## tetragonal Ti₃CrN₄ (P4/mmm), N-site Cl (ClN) (next to 6 Ti), 1-in-16 replacement
r²SCAN results
a-axis length: 3.032 angstrom
c-axis lattice parameter: 8.533 angstrom
average distance from the dopant site to its 6 nearest neighbors: 2.390 angstrom
volume change per atom: 4.296 %

## rhombohedral Fe₂Sc₃InS₈ (R3̄m)
GGA-PBEsol results
calculated bandgap: 0.00 eV

## trigonal HfSSe (P3m1), two-dimensional structure, 2 layers thick
rSCAN results
remark: doubtful
IP: 6.03 eV

## Fe2W2Ni (Cmmm)
PET-OMat-S (machine-learned potential) results
Hill shear modulus: 88.45 GPa
Hill-averaged Young's modulus: 235.2 GPa
largest normal-mode wavenumber at the simulation cell's Brillouin-zone center: 255.2 cm⁻¹
ν_VRH: 0.330
polycrystalline longitudinal sound velocity: 4.984 km s⁻¹
polycrystalline shear wave velocity: 2.513 km s⁻¹

## hexagonal In₂SbI (P6₃mc), two-dimensional structure, 2 layers thick
r2SCAN+D3(BJ) results
nearest-neighbor distance averaged over all atoms: 2.922 angstrom
z_max − z_min of the atomic positions: 14.49 angstrom
mean interlayer distance: 8.956 angstrom

## monoclinic Ga₆P₂AsSb₃ (Pm), neutral Ga vacancy (VGa) (site 1 of 6), pure-element reservoirs, 24-atom supercell
PBE+D3(BJ) results
remark: doubtful: it includes the strain energy of another functional's geometry
E_form: 1.45 eV

## monoclinic ZrO2 (P21/c), (010) surface, 7.8 Å film
GGA-PBEsol results
calculated bandgap: 2.14 eV
observed: bulk ZrO2 (P21/c): band gap = 5.5 eV

## rhombohedral AlBNP (R3m), neutral interstitial P (Pᵢ), pure-element reservoirs, 28-atom supercell
TPSS results
remark: doubtful: it includes the strain energy of another functional's geometry
E_form: 5.72 eV

## monoclinic InGa₂AlP₄ (010) surface (Cm), 5.9 Å thick film
r²SCAN results
surface energy: 0.83 J/m^2

## AlGa3As4 (Pm-3m), Sn substituting for Al, 1 in 4
GGA-PBEsol results
energy of substitution: 0.36 eV

## ferroelectric LiNbO3 (R3c)
SevenNet-l3i5+D3(BJ) (machine-learned potential) results
mean atomic volume: 10.8 Å^3/atom
observed: volume = 10.62 Å³/atom (293 K, diffraction)

## monoclinic Sb₄Se₃Te₃ (Cm), two-dimensional structure, 2 layers thick
HSE06@PBE results
calculated direct band gap: 0.647 eV